Simulation summary

Within mBJ, Cs2 H6 Mn1 Na1 (P-3m1, no. 164) ((0001) plane strained biaxially by -3%) is found to have a net magnetic moment μ of 0.20 μ_B/atom.

Within hybrid DFT (HSE06), pyrochlore In2Si2O7 ((001) plane strained biaxially by -1%) is found to have a V/N of 9.4 A^3/atom. Experimentally, unstrained In2Si2O7 (C2/m) has a volume of 11.89 Å³/atom (300 K, diffraction).

Ir1 O3 (R-3c, no. 167) was studied in DFT (r2SCAN), where its density of states within about 0.4 eV of the Fermi energy equals 0.532 states/eV per atom.

Within hybrid DFT (HSE06), AsTe (Fm-3m) is found to have a V/N of 25.0 A^3/atom.

Pb1 Se1 (I4/mmm, no. 139) was studied in OFR2, where its photon energy at which the absorption coefficient reaches 10 μm⁻¹ equals 1.529 eV, its reflectivity at 589 nm equals 48.72 %, its 589 nm refractive index equals 5.189, its extinction coefficient k at 589 nm equals 1.474, its 193 nm refractive index equals 1.245 and its extinction coefficient k at 193 nm equals 1.128. Experimentally, Pb1 Se1 (Fm-3m) has a refractive index of 4.59 (298 K, wavelengths above 3 um).

Within DFT (r2SCAN), Bi2 Mg1 Sn1 (I-42d, no. 122) (pressurized to 1.5 GPa) is found to have a V/N of 36.2 A^3/atom.

Within DFT (r2SCAN), Ge1 Si5 V3 (I4mm, no. 107) (keeping the W3GeSi5 lattice) is found to have a density of states within about 0.2 eV of the Fermi energy of 0.413 states/eV per atom.

C10H6O6 (C2/c, no. 15) (pressurized to 4.5 GPa) was studied in PET-OMAD-S+D3(BJ) (machine-learned potential) (remark: without LO-TO splitting), where its highest optical phonon frequency at Γ equals 3246 cm⁻¹.

Al1 Fe1 O3 (R-3c, no. 167) was studied in rSCAN, where its calculated bandgap energy equals 0.74 eV.

Within SG4, Li1 Ru1 Si1 Ta1 (F-43m, no. 216) is found to have a min. optical phonon freq. at Γ (imag. as negative) of 215.2 cm⁻¹, an average high-frequency dielectric constant of 20.92, a polarization-averaged long-wavelength refractive index of 4.574 and an optical anisotropy Δn (ne − no) of 0.000.

Within hybrid DFT (HSE06), Sr2In (P-62m) is found to have a GH of 13.31 GPa, a VRH-averaged elastic modulus E of 33.17 GPa, a single-crystal elastic constant C11 of 40.57 GPa, a single-crystal elastic constant C12 of 14.61 GPa, a single-crystal elastic constant C13 of 15.36 GPa and a single-crystal elastic constant C33 of 27.57 GPa.

Within hybrid DFT (HSE06), Hg3 S5 Zn2 (I-4m2, no. 119) (uniaxial strain ε = +0.5% along [001]) is found to have a calculated bandgap energy of 1.27 eV.

Within DFT (PBE), Ca3Co3PbSn2 (Imm2) is found to have an enthalpy of formation of -0.19 eV per atom.

C32H34N2O2S2 (P-1, no. 2) (pressurized to 3 GPa) was studied in PET-OMat-S+D3(BJ) (machine-learned potential), where its V/N equals 7.8 A^3/atom. Experiment gives C32H34N2O2S2 (P-1) at ambient pressure a volume of 9.44 Å³/atom (173 K, diffraction).

Within hybrid DFT (HSE06), Mn1 Ni1 O7 V2 (C2, no. 5) (uniaxial strain ε = -4.5% along [001]) (remark: not the ground state; doubtful: it relaxed to a cell whose proportions differ from the given one's by over 8%) is found to have a V/N of 12.2 A^3/atom.

Au2 Ba1 Mg1 Zn1 (F222, no. 22) (I-4m2-type ordering) was studied in PET-OMat-S (machine-learned potential), where its V/N equals 24.7 A^3/atom.

In6S7 (P21/m) (-2.25% biaxial strain in the (010) plane) was studied in PET-OMat-S (machine-learned potential), where its V/N equals 23.4 A^3/atom. In experiments on unstrained In6S7 (P21/m), the volume is 22.86 Å³/atom (diffraction).

Within EAM (force field), mu-phase Ta7Ni6 is found to have a single-crystal elastic constant C44 of 21.84 GPa, a Poisson's ratio (Voigt–Reuss–Hill average) of 0.375, a speed of sound (longitudinal, polycrystalline) of 3.747 km s⁻¹, a S-wave velocity of the polycrystalline material of 1.676 km s⁻¹ and a Debye temperature derived from elastic moduli of 232.2 K.

Al4Se4BrClI2 (P1) was studied in PBEsol+D3(BJ) (remark: doubtful: it includes the strain energy of another functional's geometry), where its enthalpy of formation equals -1.04 eV per atom.

Within DFT (r2SCAN), MgCdZnSe3 (P63mc) (at 3 GPa) is found to have a photon energy at which the absorption coefficient reaches 10 μm⁻¹ of 3.327 eV, a reflectivity at 589 nm of 19.96 %, a 589 nm refractive index of 2.606, an extinction coefficient k at 589 nm of 0.148, a 193 nm refractive index of 2.453 and an extinction coefficient k at 193 nm of 1.619.

Ba2SrUO6 (R-3) was studied in DFT (r2SCAN), where its average high-frequency dielectric constant equals 3.899, its polarization-averaged long-wavelength refractive index equals 1.974 and its optical anisotropy Δn (ne − no) equals -0.026.

TaAu (Cmme) was studied in DFT (PBEsol), where its enthalpy of formation equals -0.12 eV per atom.

C18H4F4N4S4 (P-1, no. 2) (pressurized to 1 GPa) was studied in rev-vdW-DF2, where its calculated lowest direct band-gap energy E_dir equals 1.463 eV.

Within hybrid DFT (HSE06), C8 Hf3 Si5 (P3m1, no. 156) is found to have a calculated bandgap energy of 1.92 eV.

Within DFT (r2SCAN), F6 Fe1 Ni1 (R-3, no. 148) (pressurized to 4 GPa) is found to have a net magnetic moment μ of 0.75 μ_B/atom.

Ba3 Ge3 Pb2 Sb1 Sr3 (C2, no. 5) ((010) plane strained biaxially by -2%) was studied in WC, where its density of states within about 0.4 eV of the Fermi energy equals 0.504 states/eV per atom.

CsLaSi2O6 (P4/mmm) was studied in DFT (PBEsol), where its V/N equals 10.7 A^3/atom.

Within hybrid DFT (HSE06), F6 Ga1 In1 Pb1 (P312, no. 149) is found to have a calculated bandgap energy of 4.14 eV.

Within hybrid DFT (HSE06), In3PAs2 (Imm2) (-0.8% biaxial strain in the (001) plane) is found to have a calculated bandgap energy of 0.70 eV. In the lab, unstrained In3PAs2 (alloy, F-43m) shows a band gap of 0.7 eV (0 K, transmission edge and photoluminescence).

P1 Ta1 (P63/mmc, no. 194) was studied in DFT (r2SCAN), where its single-crystal elastic constant C13 equals 37.71 GPa, its single-crystal elastic constant C33 equals 430.1 GPa, its single-crystal elastic constant C44 equals 32.33 GPa and its Poisson's ratio (Voigt–Reuss–Hill average) equals 0.381.

Within DFT (r2SCAN), Zr2Ag2Tl3Sn (Fmmm) is found to have an enthalpy of formation of -0.10 eV per atom.

Within DFT (PBEsol), At1 K1 (Fm-3m, no. 225) is found to have a B0 of 11 GPa.